DFT results

Al<sub>2</sub>PtHf<sub>6</sub> (space group No. 189), at a pressure of 6 GPa; r²SCAN (remark: without LO-TO splitting); top zone-centre optical mode 340 1/cm
Ba4SeTe3 (space group Cmmm), -0.8% biaxial strain in the (001) plane; r²SCAN (remark: without LO-TO splitting); top zone-centre optical mode 123 1/cm
Hg2Zn4TeSSe4 (space group C2, No. 5), +3.6% [100]/[010] shear strain; r²SCAN (remark: without LO-TO splitting); top zone-centre optical mode 290 1/cm
CuAgHf<sub>4</sub> (space group No. 123); r²SCAN (remark: without LO-TO splitting); top zone-centre optical mode 160 1/cm
α′-Ga<sub>2</sub>S<sub>3</sub> (space group No. 9), -0.5% axial strain in the [010] direction; r²SCAN (remark: without LO-TO splitting); top zone-centre optical mode 406 1/cm; vs experiment: unstrained Ga2S3 (Cc): highest zone-centre phonon = 411 cm⁻¹ (powder, infrared spectroscopy)
α-Rh<sub>2</sub>As; MACE-MPA-0 (machine-learned potential) (remark: without LO-TO splitting); top zone-centre optical mode 247 1/cm
GaPtV (space group No. 194); HSE06 (remark: not the ground state; doubtful; without LO-TO splitting); top zone-centre optical mode 252 1/cm
Pb<sub>3</sub>HgS<sub>2</sub>Se<sub>2</sub> (space group No. 25); r²SCAN (remark: without LO-TO splitting); top zone-centre optical mode 212 1/cm
Ga<sub>2</sub>RhIn<sub>3</sub> (space group No. 71), lattice parameters set to Mg<sub>3</sub>RhGa<sub>2</sub> values; r²SCAN (remark: without LO-TO splitting); top zone-centre optical mode 216 1/cm
Ta<sub>2</sub>W<sub>2</sub>C<sub>3</sub> (space group No. 12); r²SCAN (remark: without LO-TO splitting); top zone-centre optical mode 726 1/cm
HgAg<sub>2</sub>SiS<sub>2</sub>Te<sub>2</sub> (space group No. 42); PBEsol (remark: without LO-TO splitting); top zone-centre optical mode 477 1/cm
ordered GaP<sub>0.8</sub>Sb<sub>0.2</sub> (space group No. 44); LDA (remark: without LO-TO splitting); top zone-centre optical mode 385 1/cm
AlCdSiN<sub>3</sub> (space group No. 4), ε<sub>biax</sub> = +1.5% in the (100) plane; r²SCAN (remark: without LO-TO splitting); top zone-centre optical mode 890 1/cm
FrK3I4 (space group Cmmm); PET-MAD-S 1.6 (machine-learned potential) (remark: without LO-TO splitting); top zone-centre optical mode 117 1/cm
ZnV2O6 (space group Amm2), at 4 GPa; r2SCAN+D3(BJ) (remark: without LO-TO splitting); top zone-centre optical mode 1079 1/cm; vs experiment: ZnV2O6 (C2/m) at ambient pressure: highest zone-centre phonon = 914 cm⁻¹ (powder, Raman)
ordered LuTe<sub>0.5</sub>S<sub>0.5</sub> (space group No. 160); r²SCAN (remark: without LO-TO splitting); top zone-centre optical mode 301 1/cm